1. Bi3 Ga1 Se6 in R-3m: r²SCAN+rVV10 volume 26.1 Å³ per atom
2. Mg3NbO5 in P1, no spin: r2SCAN volume 10.4 Å³ per atom
3. In1 Sb1 Si2 in P4<sub>1</sub>2<sub>1</sub>2: r²SCAN+rVV10 volume 26.7 Å³ per atom
4. Ba5 C2 Cu1 O2 in C2/m: r2SCAN volume 27.5 Å³ per atom
5. CaIr2O5 in P42/mnm: r2SCAN volume 11.8 Å³ per atom
6. ordered Sc<sub>0.5</sub>In<sub>0.5</sub>N in P-3m1: r2SCAN volume 12.0 Å³ per atom
7. Au5 Bi4 Cs5 Hg1 in P2/m: r2SCAN volume 42.5 Å³ per atom
8. B7Se3 in C2/m: r²SCAN+rVV10 volume 14.1 Å³ per atom
9. Ga2 Ni1 Sb3 in P3m1: r²SCAN+rVV10 volume 22.9 Å³ per atom
10. Ge2 Sn1 in Cmc2<sub>1</sub>: r2SCAN volume 26.6 Å³ per atom
11. Co6Ir in C2/m: r2SCAN volume 11.5 Å³ per atom
12. Bi5 Sc1 Sn3 in P4/nmm: r²SCAN+rVV10 volume 30.4 Å³ per atom
13. Mo1 Ni3 O6 in P-1: r²SCAN+U volume 10.2 Å³ per atom
14. pyroxene SrMnGe<sub>2</sub>O<sub>6</sub>: r²SCAN+U volume 13.1 Å³ per atom
15. Cu1 In1 N4 Si1 Sn2 in P2<sub>1</sub>/c: r²SCAN+rVV10 volume 14.6 Å³ per atom
16. Te5 Ti4 in C2/m: r²SCAN+rVV10 volume 24.4 Å³ per atom
17. Au5 La3 Si2 in P-6m2: r2SCAN volume 23.3 Å³ per atom
18. C10H8 in P21/c: r²SCAN+rVV10 volume 9.1 Å³ per atom; vs expt.: volume 9.50 Å³/atom (80 K, diffraction)
19. B1 Mn6 Si2 in P-62m: r2SCAN volume 11.9 Å³ per atom
20. Sn4C in P21/m: r2SCAN volume 30.7 Å³ per atom
21. As4 Ba1 Pd1 Ti2 in P6<sub>3</sub>/mmc: r2SCAN volume 21.2 Å³ per atom
22. LaBi2ScO6 in P1: r²SCAN+rVV10 volume 14.7 Å³ per atom
23. Sc2 W1 in P4/nmm: r2SCAN volume 21.9 Å³ per atom
24. Mo4 Te3 in Cccm: r²SCAN+rVV10 volume 23.0 Å³ per atom